{"compound": "PdPtGeSi", "space_group": "Pmn21", "method": "PET-OMat-S (machine-learned potential)", "volume [Å³/atom]": 16.0}
{"compound": "cadmium gallium tin oxide (Cd3Ga2SnO8)", "space_group": "Cm, #8", "method": "MACE-MPA-0 (machine-learned potential)", "shear modulus (Hill average) [GPa]": 35.95, "Young's modulus (Hill average) [GPa]": 98.81, "Poisson's ratio (Hill average)": 0.374, "longitudinal speed of sound in a polycrystal [km/s]": 5.281, "transverse speed of sound in a polycrystal [km/s]": 2.366, "elastic Debye temperature [K]": 334.9}
{"compound": "Sc2O3", "space_group": "R-3", "method": "HSEsol", "calculated band gap [eV]": 5.90, "experiment": "Sc2O3 (cubic, Ia-3): band gap = 6.0 eV"}
{"compound": "niobium molybdenum sulfide (NbMoS4)", "space_group": "P-6m2, #187", "system": "Bi_Mo, on 1 of 4 sublattice sites", "method": "PBE+D3(BJ)", "lattice constant a [Å]": 3.328, "lattice constant c [Å]": 11.82, "mean distance from the doped site to its 6 nearest neighbours [Å]": 2.650, "change in volume per atom [%]": 5.459}
{"compound": "Co-Ni-Al compound CoNi2Al3", "space_group": "Cmmm, #65", "system": "(100) surface plane, 8.1 Å thick layer", "method": "PBE", "work function [eV]": 4.95}
{"compound": "iridium cobalt silicide (IrCoSi2)", "space_group": "P21, #4", "method": "PET-OMat-S (machine-learned potential)", "remark": "without LO-TO splitting", "highest zone-center phonon [cm-1]": 412}
{"compound": "α-Si3N4", "method": "HSE06", "calculated widest gap near the Fermi level [eV]": 6.064, "calculated gap between filled and empty levels [eV]": 6.064, "experiment": "optical gap = 5.6 eV (powder, diffuse reflectance edge)"}
{"compound": "InH2F", "space_group": "P4/mmm", "system": "S substituting for F, 1 in 8", "method": "PBEsol", "substitution energy [eV]": 4.06}
{"compound": "low quartz (SiO2)", "system": "B_Si, on 1 of 9 sublattice sites", "method": "LDA", "net spin moment of the cell [μB]": 1, "largest spin moment on one atom [μB]": 0.154}
{"compound": "2H-Ag", "system": "(0001) surface plane, 4.8 Å thick layer", "method": "PBEsol", "remark": "doubtful: it includes the strain energy of another functional's geometry", "surface energy [J/m2]": 1.01, "experiment": "Ag (Fm-3m): mean surface energy = 1.14 J/m² (crystal-vapor)"}
{"compound": "Al5P3As2", "space_group": "R3m, #160", "system": "(11-20) surface plane, 5.9 Å thick layer", "method": "PBE", "mean distance to the nearest neighbour [Å]": 2.376, "distance between the film's outermost nuclei [Å]": 4.537, "shortest distance between two atoms [Å]": 2.332}
{"compound": "SnSSe", "space_group": "P-3m1", "system": "I substituting for Se, 1 in 8", "method": "MACE-MPA-0 (machine-learned potential)", "remark": "doubtful: it includes the strain energy of another functional's geometry", "substitution energy [eV]": -0.13}